DFT results

| formula | symmetry | method | heat of formation [eV/atom] | experiment |
|---|---|---|---|---|
| sinoite (Si₂ON₂) | - | hybrid DFT (HSE06) | -1.7 | formation enthalpy -888 kJ/mol (powder, 298.15 K, Knudsen-cell mass spectrometry) |
| GaAlSeS₂ | P3̄m1 | optB86b-vdW | -0.9 | - |
| NaCu₄Sb₂ | R3̄m | DFT (r2SCAN) | -0.1 | - |
| RaBaO₂ | Pmmn | DFT (r2SCAN) | -2.6 | - |
| MoNiP | Pnma | DFT (r2SCAN) | -0.5 | - |
| Sr₃H₄(BH₄)₂ | C2/c | DFT (r2SCAN) | -0.5 | - |
| SrCrO₄ | P2₁/m | r2SCAN+rVV10 | -2.5 | SrCrO4 (monoclinic, P21/c): formation enthalpy -1435 kJ/mol |
| BaTlGeH | P3m1 | r2SCAN+rVV10 | -0.4 | - |
| As4TeSe5 | P21 | r2SCAN+rVV10 | -0.1 | - |
| Sr4MgRe2O12 | R-3m | DFT (r2SCAN) | -2.7 | - |
| ReO3-type UO₃ | - | r2SCAN+rVV10 | -3.2 | formation enthalpy -290 kcal/mol (δ, 298 K, solution calorimetry) |
| Co₄P₆N₁₂S | I4̄3m | DFT (r2SCAN) | -0.5 | - |